{"compound": "LiNb3O2N2", "space_group": "P6_3/mmc, hexagonal", "method": "r2SCAN meta-GGA", "bulk modulus B0 [GPa]": 224}
{"compound": "Na2MnCoP2", "space_group": "P4/nmm, tetragonal", "method": "r2SCAN meta-GGA", "ΔHf [eV per atom]": -0.6}
{"compound": "tin monosulfide", "space_group": "I4_1md, tetragonal", "method": "DFT (PBE)", "ΔHf [eV per atom]": -0.3, "measured": "SnS (Pnma): formation enthalpy -24.3 kcal/mol, or -0.527 eV/atom (298 K)"}
{"compound": "Sc(CN2)F", "space_group": "Pmmm", "method": "r2SCAN meta-GGA", "ΔHf [eV per atom]": -1.7}
{"compound": "In2SbAs", "space_group": "I-42d, tetragonal", "method": "HSE06 with spin-orbit coupling", "theoretical VBM–CBM gap [eV]": 0.4, "measured": "InAs0.50Sb0.50 (alloy, zinc blende, F-43m): band gap 0.11 eV (film, 5 K, magneto-infrared transmission)"}
{"compound": "ScRh6GeP3", "space_group": "P-6, hexagonal", "method": "r2SCAN meta-GGA", "bulk modulus B0 [GPa]": 177}
{"compound": "NiBeAl", "space_group": "Pnma, orthorhombic", "method": "r2SCAN meta-GGA", "magnetic moment per atom [μB/atom]": 0.0}
{"compound": "delafossite CuTaN2", "space_group": "R-3m", "method": "HSE06 hybrid DFT", "theoretical VBM–CBM gap [eV]": 1.5, "measured": "optical gap 1.5 eV (powder, diffuse reflectance)"}